Formula	Space group	System	Functional	Remark	Result	measured
BaSr₃Sb₂O	I4mm, No. 107	(100)-oriented surface, thickness t = 5.0 Å	r2SCAN	-	ionization energy 2.42 eV	-
Y₃Se₂	R3̄c, No. 167	(101̄1)-oriented surface, thickness t = 11.3 Å	HISS	doubtful: it includes the strain energy of another functional's geometry	surface energy 0.82 J/m2	-
VIrCuGa	F4̄3m, No. 216	-	PBEsol	-	formation energy -0.28 eV/atom	-
Pd₂Se₃S	P3̄m1, No. 164	-	vdW-DF3-opt1	-	density of states within about 0.4 eV of the Fermi level 0.391 states/eV per atom	-
Li₂LaBiSe₄	P2/m, No. 10	Cl substituting for Se (next to 2 Bi, 1 La and 3 Li), 1-in-16 replacement	PBEsol	-	calculated widest gap near the Fermi level 1.047 eV; calculated gap between filled and empty levels 0.000 eV	-
AuCu₄	I4/mmm, No. 139	-	MS0	-	density of states within about 0.2 eV of the Fermi level 0.292 states/eV per atom	-
Ta₂Se	P4/nmm, No. 129	-	r2SCAN+D3(BJ)	-	lattice constant a 3.363 Å; lattice constant c 9.917 Å	a = 3.375, c = 9.832 Å
Mg₃N₂ (trimagnesium dinitride)	Ia3̄, No. 206	F substituting for N (site 1 of 2), 1-in-16 replacement	HSE06	-	calculated widest gap near the Fermi level 1.436 eV; calculated gap between filled and empty levels 1.436 eV	undoped Mg3N2 (Ia-3): band gap 2.8 eV